First-principles data

Experimentally, Cu3Au (Pm-3m) has a formation enthalpy of -29 kJ/mol, or -0.074 eV/atom (320 K). MS-B86bl predicts that auricupride (Cu3Au) has an energy of formation of -0.1 eV/atom.

SevenNet-l3i5 (machine-learned potential) gives Al4GaInN3P3 (space group Cm) (+1.5% uniaxial strain along [100]) (remark: without LO-TO splitting) a top optical phonon of 620 cm-1.

PBEsol gives Zr2Lu3N4 (space group P-3m1) an energy of formation of -1.7 eV/atom.

PBEsol gives Hg4ZnSe2Te3 (space group Imm2) (+4.5% shear strain between [001] and [010]) an energy relative to the unstrained cell of 4.222 meV/atom and a shear stress of 0.981 GPa.

r2SCAN gives Al3Cu6SrBa2 (space group C2/m) a volume of 22 Å³/atom.

PET-OMAD-S (machine-learned potential) predicts that ordered Hg0.5Zn0.5S (space group P3m1) has a lowest optical phonon at the zone centre (negative if imaginary) of 22.20 cm⁻¹.

PET-OMat-S (machine-learned potential) predicts that ZnAl4Sb4S (space group R3m) has a lowest optical phonon at the zone centre (negative if imaginary) of 36.44 cm⁻¹.

optPBE-vdW predicts that ordered NaHgTe0.5Se0.5 (space group C2/m) has a volume of 32 Å³/atom.

r2SCAN gives Al2ScLa (space group P4/mmm) (remark: without LO-TO splitting) a top optical phonon of 258 cm-1.

PBEsol predicts that InB3N2Sb2 (space group P-4m2) has a density of states within about 0.2 eV of the Fermi level of 0.168 states/eV per atom.

PBEsol predicts that MgAg3 (space group Pmmm) has a phonon-limited resistivity at 300 K of 3 μΩ cm.

LDA predicts that CuNi2W (space group P4/mmm) has a volume of 12 Å³/atom.